Computed values

Q: What does r2SCAN-L give for a two-dimensional (2D) nanosheet of Mg1 O6 Si2 Sn1 (R3) (3-layer-thick film) (remark: doubtful)?
A: The valence band maximum below the vacuum level is 2.57 eV.

Q: What does PBEsol give for the (1 0 1) face of Ti4NbCo5 intermetallic (P4/mmm) (film 11.4 angstroms in thickness)?
A: The spin polarization around the Fermi energy is 22.53 %.

Task: estimate the HISS result for the point defect Sc_{La} in a sheet of LaTlI (lanthanum thallium iodide) (1 out of 8) (remark: doubtful).
Answer: E_vac − E_CBM 3.70 eV

Task: estimate the MACE-MPA-0 (machine-learned potential) result for Ir3B2 (Fdd2).
Answer: enthalpy of formation -0.20 eV/atom

Task: estimate the PBEsol result for the point defect Na_{Sr} in O7 P1 Sr2 V1 (Cm) (1 out of 6).
Answer: energy of substitution 5.16 eV

Q: What does PBEsol give for PdPtNi6B4 (palladium platinum nickel boride) (Amm2)?
A: The DOS within ~0.4 eV of E_F is 0.601 states/eV per atom and the PdNi3B2–PtNi3B2 mixing energy (Fmm2 endmembers as reference) is -0.468 meV atom⁻¹.

Task: estimate the HISS result for the (0 1 0) face of Ag5F6 (silver fluoride) (C2/m) (film 9.7 angstroms in thickness).
Answer: WF 6.61 eV

Task: estimate the SevenNet-l3i5 (machine-learned potential) result for Nb4SnC2P (P-6m2).
Answer: arithmetic mean of the Voigt and Reuss shear moduli 60.20 GPa, E_Hill 161.6 GPa, C11 245.1 GPa, C12 114.5 GPa, C13 138.8 GPa and C33 261.9 GPa

Q: What does r2SCAN give for a neutral Ge vacancy (site 1 of 7) in SnGe7Se3Te5 (Pm) (32-atom cell, from the pure elements)?
A: The defect formation energy is 0.01 eV.

Task: estimate the PBEsol result for TiMnGaC (titanium manganese gallium carbide) (P63mc) (remark: doubtful).
Answer: largest single-site spin moment (m_max) 0.913 Bohr magnetons

Task: estimate the PET-OMat-S+D3(BJ) (machine-learned potential) result for the point defect Mo_{W} (next to 6 S) in S1 Se1 W1 (P-6m2) (1 out of 8).
Answer: energy of substitution -0.19 eV

Task: estimate the HSE06 result for Cu2ZnSnSe4 (I-42m) (remark: doubtful).
Answer: calculated widest gap in the density of states around E_F 0.672 eV
Experimentally, Cu2ZnSnSe4 (tetragonal (kesterite or stannite), I-4) has a band gap of 0.93 eV (300 K, spectroscopic ellipsometry).